Simulation summary

## Y2GaAl2N5 in R3m
LDA results
atomic volume: 13.1 Å³ per atom

## rhombohedral AsMn2SbO6 in R3m
PBEsol results
magnetization M: 0.80 μB per atom

## tetragonal Co3Pt2Ni2 in I4/mmm
PBE results
ΔHf: -0.03 eV/atom

## orthorhombic W2AgPt in Pmm2
PET-OMat-S (machine-learned potential) results
bulk modulus B: 240 GPa

## orthorhombic Ga6SbBi5 in Pmm2, +1.6% uniaxial strain along [100]
MACE-MPA-0 (machine-learned potential) results
E_strain: 1.363 meV/atom
axial stress under uniaxial loading (tensile positive): 0.834 GPa

## NbReSi in P-62m
LDA results
calculated energy gap: 0.00 eV
experimental value: NbReSi (Ima2): band gap = 0 eV (a metal, no gap)

## zincblende HgSe, +1.5% biaxial strain in the (001) plane
PET-OMAD-S (machine-learned potential) results
remark: without LO-TO splitting
highest-frequency Γ mode without LO–TO splitting: 125 cm^-1
experimental value: unstrained HgSe (F-43m): highest zone-centre phonon = 133 cm⁻¹ (90 K, Raman scattering)

## rhombohedral GaBAs2 in R3m, -1% biaxial strain in the (10-10) plane
PBEsol results
E_strain: 2.655 meV/atom
mean in-plane normal stress in the tension-positive convention: -2.253 GPa

## 1T-NbS2 in P-3m1
r²SCAN+rVV10 results
atomic volume: 19.5 Å³ per atom

## monoclinic Nb2Mo3 in C2/m, +2% uniaxial strain along [100]
r2SCAN results
longest Mo–X distance (X = first-shell neighbor): 2.841 Å
⟨ε⊥⟩: -0.708 %

## tetragonal ZrO2, -2.4% biaxial strain in the (001) plane
PBEsol results
(001) out-of-plane strain: 1.185 %

## hexagonal ordered InGa0.5Al0.5O3 in P-6m2
HSE06@PBE results
calculated Eg^dir: 4.057 eV

## AlB2-type TiB2
MS2 results
DOS near EF (about ±0.2 eV): 0.138 states/eV per atom

## rhombohedral GaAlO3 in R3c
SevenNet-0+D3(BJ) (machine-learned potential) results
ΔHf: -2.54 eV/atom

## Ga6TeSe2S3, sheet, -0.8% uniaxial strain along a shortest lattice vector
PBEsol results
average electron effective mass: 0.19 m₀

## orthorhombic TiGeO4 in Cmmm, on the lattice of SnGeO4
MACE-MPA-0 (machine-learned potential) results
remark: without LO-TO splitting
highest-frequency Γ mode without LO–TO splitting: 687 cm^-1

## hexagonal ZrTi2 in P6/mmm, +1.5% biaxial strain in the (0001) plane, other dimensions held
SevenNet-0 (machine-learned potential) results
lowest optical-branch frequency at the BZ center (negative for an imaginary mode): -52.40 cm^-1

## monoclinic GeSi5 in P2/m
PBE results
directionally averaged hole effective mass (harmonic mean): 0.199 m₀

## MgCdInGa3O8 in R3m
PBEsol results
average electron effective mass: 0.22 m₀

## Fe2PtNi in Cmmm, -1% biaxial strain in the (010) plane
PBEsol results
lattice parameter a: 5.085 Å
unit-cell parameter b: 7.405 Å
lattice constant c: 2.586 Å
D_calc: 12.46 g cm⁻³
nearest-neighbor distance averaged over all atoms: 2.543 Å
minimum first-shell coordination distance d_min of Fe: 2.543 Å

## Ga5AlSb6 in C222
PET-OMat-S (machine-learned potential) results
ΔHf: -0.14 eV/atom

## hexagonal ZrN in P6_3/mmc
AM05 results
remark: doubtful
mean carrier speed at the Fermi energy: 4.759 10⁵ m/s

## hcp Sc, +0.75% biaxial strain in the (10-10) plane
r2SCAN results
DOS near EF (about ±0.2 eV): 1.966 states/eV per atom
mean carrier speed at the Fermi energy: 2.321 10⁵ m/s
E_strain: 0.935 meV/atom
mean in-plane normal stress in the tension-positive convention: 0.744 GPa

## monoclinic Al2B3N5 in Cm
r2SCAN results
calculated Eg^dir: 3.613 eV

## TaW2ReSe8 in P-6m2
LDA results
magnetization M: 0.00 μB per atom

## trigonal PbSiGe2 in P3m1, -2.25% uniaxial strain along [11-20]
PBEsol results
lattice parameter a: 4.169 Å
lattice constant c: 6.939 Å
D_calc: 6.145 g cm⁻³
nearest-neighbor distance averaged over all atoms: 2.481 Å
minimum first-shell coordination distance d_min of Ge: 2.409 Å
longest Ge–X distance (X = first-shell neighbor): 2.719 Å

## orthorhombic Ta2S5 in Cmmm, at 4.5 GPa
revTPSS results
DOS near EF (about ±0.2 eV): 0.505 states/eV per atom

## trigonal ordered Mg0.5Zn0.5O in P3m1, +2% biaxial strain in the (0001) plane
PBE0@PBE results
calculated energy gap: 4.10 eV
experimental value: Mg0.5Zn0.5O (alloy): band gap = 4.5 eV (film)

## SbI3, sheet
PBE results
ionization potential (IP): 6.25 eV

## rhombohedral NaBa3BiO6 in R-3c, -2% uniaxial strain along [1-100]
MACE-MPA-0 (machine-learned potential) results
atomic volume: 17.9 Å³ per atom

## tetragonal Ta3SbSe10 in P4mm
LDA results
DOS near EF (about ±0.4 eV): 0.390 states/eV per atom

## In6TeSe2S3 in Cm, -2.4% uniaxial strain along [100]
PET-MAD-S 1.6+D3(BJ) (machine-learned potential) results
E_strain: 3.068 meV/atom
axial stress under uniaxial loading (tensile positive): -1.418 GPa